Simulation summary

LiCuBr2 in P-4m2, ε_biax = +1.5% in the (001) plane, all other strains zero | LDA | computed band gap E_g: 1.63 eV
Ba2YNbO6 in Fm-3m | GW (G0W0 from PBE) | computed band gap E_g: 4.39 eV; vs measured: band gap = 3.8 eV (powder, diffuse reflectance)
Rb5NaSe3 in P-62m | HSE06 | computed band gap E_g: 1.88 eV
anatase-type SnO2, (001) plane strained biaxially by +1.2% | PBEsol | computed band gap E_g: 1.42 eV; vs measured: unstrained SnO2 (tetragonal, P42/mnm): band gap = 3.6 eV
LaYAl2O6 in P4/mmm | r²SCAN | computed band gap E_g: 3.70 eV
PdAg2Sn in Fm-3m, on the lattice of PdNi2Sn | PBEsol | computed band gap E_g: 0.00 eV
zinc-blende ZnS, +2% uniaxial deformation along [111], cell otherwise fixed | HSE06@PBE | computed band gap E_g: 3.25 eV; vs measured: unstrained ZnS (zincblende, F-43m): band gap = 3.8 eV (direct)
GeSb2S4, two-dimensional crystal, in-plane strain: +0.5%, biaxial | HSE06@PBE (remark: doubtful: the step to a band edge, which was taken from another method's bands, may not hold here) | computed band gap E_g: 0.57 eV
TaSiAs in P4/nmm, ε_biax = +1% in the (001) plane, all other strains zero | PBE | computed band gap E_g: 0.00 eV
cubic CsPbBr3, at 2 gigapascals | HSE06 | computed band gap E_g: 1.98 eV
InGaO3 in R-3, (0001) plane strained biaxially by +3.6% | RPBE | computed band gap E_g: 1.03 eV; vs measured: unstrained InGaO3 (β-Ga2O3 type, C2/m): band gap = 3.3 eV (approximate)
ordered Hf0.25Zr0.75O2 in Cmmm | LDA | computed band gap E_g: 3.31 eV
orthorhombic perovskite BaTiO3, (001) plane strained biaxially by +1% | GW (G0W0 from PBE) | computed band gap E_g: 4.01 eV; vs measured: unstrained BaTiO3 (tetragonal perovskite): band gap = 3.2 eV (approximate value)
sinoite (Si2N2O), (001) plane strained biaxially by -1.6% | HSE06 | computed band gap E_g: 6.79 eV
YNbO4 in P-4m2 | HSE06@PBE | computed band gap E_g: 3.78 eV; vs measured: YNbO4 (C2/c): optical gap = 4.4 eV (at an unstated temperature, from Tauc plots of transmittance, on a single crystal)
Fe3Ni2 in C2/m, uniaxial [001] strain of -2.25% | r²SCAN | computed band gap E_g: 0.00 eV
Pb3SnTi2O9 in P4mm | PBE | computed band gap E_g: 1.17 eV
Ga2TeS in Ima2 | PBEsol (remark: doubtful: the gap is so narrow that the bands may be crossed or inverted) | computed band gap E_g: 0.04 eV
KRbCu2O3 in R-3m | r²SCAN | computed band gap E_g: 0.00 eV
MnRh in Pm-3m | PBE | computed band gap E_g: 0.00 eV
LiZn3SbO6 in R-3c | PBE | computed band gap E_g: 1.15 eV
PtCu in Amm2 | WC | computed band gap E_g: 0.00 eV
rhombohedral perovskite CsGeBr3 | r²SCAN | computed band gap E_g: 1.49 eV
W2MoS6, two-dimensional crystal, uniaxial strain of +4.8% parallel to the shortest primitive vector | GFN1-xTB (tight binding) | computed band gap E_g: 1.43 eV